FeC$_{2}$N$_{2}$SeS (Cm, monoclinic) by HSE (remark: not the ground state) => calculated band gap 2.46 eV
LaYGe2 (Amm2) by HSE => calculated band gap 0.00 eV
gold(III) phosphate (AuPO$_{4}$) (I-4, tetragonal) by HSE => calculated band gap 3.31 eV
TiZr$_{2}$HfO$_{8}$ (Imm2, orthorhombic) by LAK => calculated band gap 3.10 eV
Zn$_{6}$Se$_{2}$Te$_{3}$S (P1, triclinic) by mTASK => calculated band gap 2.56 eV
SnBa$_{4}$SiS$_{8}$ (Pm, monoclinic) by r²SCAN => calculated band gap 2.88 eV
ZnNaAs (P-6m2, hexagonal) by PBEsol+D3(BJ) => calculated band gap 0.16 eV
MoCr (Fd-3m, cubic) by HSE => calculated band gap 0.00 eV
NbBSe (R-3m, rhombohedral), -0.75% uniaxial strain parallel to [1-100] by rev-vdW-DF2 => calculated band gap 0.00 eV
CoIrNb (P6$_{3}$/mmc, hexagonal), under uniaxial strain of +3.6% in the [11-20] direction, other dimensions fixed by GGA-PBEsol => calculated band gap 0.00 eV
B-vanadium(V) oxide, +3% [001]/[010] shear strain by GW (G₀W₀@HSE06) => calculated band gap 2.83 eV [experiment: unstrained V2O5 (layered bulk V2O5, Pmmn): optical gap 2.35 eV (optical measurement from earlier literature)]
HgZnSeTe (P3m1, trigonal), biaxial ε$_{∥}$ = +3%, (001) plane by B1WC => calculated band gap 0.24 eV
LiScSnPbO6 (R3) by HSE => calculated band gap 2.96 eV
Mg$_{2}$Pb$_{3}$S$_{3}$Se$_{2}$ (R3m, rhombohedral) by HSE => calculated band gap 1.03 eV
ruthenium (Ru), -2% uniaxial strain parallel to [1-100] by HSE => calculated band gap 0.00 eV [experiment: unstrained Ru (hexagonal, P63/mmc): band gap 0 eV (a metal, no gap)]
In2Ga2S3Se (Cm), +2% biaxial strain in the (100) plane by HISS => calculated band gap 1.79 eV